TM predicts that Sn2Te3 (space group R-3m, no. 166) ((0001) biaxial strain, ε_∥ = +3.6%, ε_⊥ = 0) has a theoretical bandgap energy of 0.00 eV.
LDA gives ZrSeS (space group P-3m1, no. 164) a theoretical bandgap energy of 0.22 eV. As measured, ZrSeS (alloy, P-3m1) has a band gap of 1.32 eV (optical absorption).
LDA predicts that InGa2BSb4 (space group R3m, no. 160) (at a pressure of 2 GPa) has a theoretical bandgap energy of 0.00 eV.
TM gives Ruddlesden-Popper Ba4Zr3S10 (space group I4/mmm, no. 139) (uniaxial strain ∥ [110]: +1.5%) a theoretical bandgap energy of 0.53 eV.
optB88-vdW predicts that SnZn4S3Se2 (space group Imm2, no. 44) has a theoretical bandgap energy of 0.85 eV.
r2SCAN predicts that RuCoNiSi6 (space group Imm2) (at 6 GPa) has a theoretical bandgap energy of 0.00 eV.
HLE16 gives HgB2GeO6 (space group R-3) a theoretical bandgap energy of 3.09 eV.
PBEsol predicts that PbTaNO2 (space group Imma, no. 74) (keeping the BaTaNO2 lattice) has a theoretical bandgap energy of 0.76 eV.
PBEsol+DMFT gives Ta2Mn3Al (space group Cmmm) (-2.4% biaxial strain in the (001) plane) a theoretical bandgap energy of 0.00 eV.
HSE06+D3 gives AsS2 (space group C2/m, no. 12) (uniaxial strain ∥ [010]: +1%) a theoretical bandgap energy of 1.48 eV.
M06-SX gives CdBe4S3Te2 (space group Imm2) (+2.25% shear strain between [001] and [100]) a theoretical bandgap energy of 1.66 eV.
r2SCAN gives BaYAgSe3 (space group Cmcm, no. 63) ((001) plane strained biaxially by -2%) a theoretical bandgap energy of 1.61 eV.
PBEsol gives BaIrF6 (space group R-3m, no. 166) a theoretical bandgap energy of 0.00 eV.
LDA predicts that Ga6PAs5 (space group C2) has a theoretical bandgap energy of 0.39 eV.
GAM predicts that Ni9AlSn2 (space group P4/mmm, no. 123) has a theoretical bandgap energy of 0.00 eV.
rVV10 gives CuAgIrBr6 (space group R3, no. 146) ((0001) plane strained biaxially by +2.4%) a theoretical bandgap energy of 0.00 eV.
rMS-RPBEl predicts that TmMn2Ge2 (space group I4/mmm) (-1.5% biaxial strain in the (110) plane) has a theoretical bandgap energy of 0.00 eV.
HSE12 gives MnNi6Cu (space group P4/mmm, no. 123) a theoretical bandgap energy of 0.00 eV.
PBEsol+SOC gives FePt (space group R-3m) a theoretical bandgap energy of 0.00 eV. In experiments on FePt (P4/mmm), the band gap is 0 eV (metallic, no gap).
LDA gives TaCr3S8 (space group R-3m) (spins parallel) a theoretical bandgap energy of 0.00 eV.
HSE06 gives Pb4SnS3Se2 (space group I4/mmm) (+1% uniaxial strain along [110]) a theoretical bandgap energy of 0.52 eV.
r2SCAN predicts that Ba3CaLa2N4 (space group Pm, no. 6) has a theoretical bandgap energy of 0.00 eV.
HSE06 gives InAl3SbAs3 (space group P3m1) (+1% biaxial strain in the (0001) plane) a theoretical bandgap energy of 1.11 eV.
TASK gives Sn3SeTe2 (space group Immm) a theoretical bandgap energy of 0.24 eV.
HISS predicts that WB (space group I41/amd) (on the lattice of MnB) has a theoretical bandgap energy of 0.00 eV. Experimentally, unstrained WB (β, orthorhombic Bf CrB-type, Cmcm) has a band gap of 0 eV (metallic, no gap).
PBEsol gives Sr3VN3 (space group Cmcm) a theoretical bandgap energy of 0.62 eV.
HSE06+D3 gives CH4N2S (space group P21/c, no. 14) (at a pressure of 2 GPa) a theoretical bandgap energy of 5.40 eV.
evGW@r2SCAN predicts that nitronium nitrate (N2O5) (space group P63/mmc) (at 2 GPa) has a theoretical bandgap energy of 7.17 eV.
r2SCAN gives Sc2AsTe (space group R-3m, no. 166) (uniaxial strain ∥ [11-20]: +3%) a theoretical bandgap energy of 0.00 eV.
HSE06 predicts that BaGe7P10 (space group P1, no. 1) has a theoretical bandgap energy of 1.37 eV.
LDA gives TaWS5 (space group C2/c, no. 15) (at a pressure of 4.5 GPa) a theoretical bandgap energy of 0.00 eV.
HSE06+D3(BJ) gives orpiment (As2S3) (space group P21/c, no. 14) a theoretical bandgap energy of 2.75 eV. Experimentally, it has a band gap of 2.5 eV (monoclinic).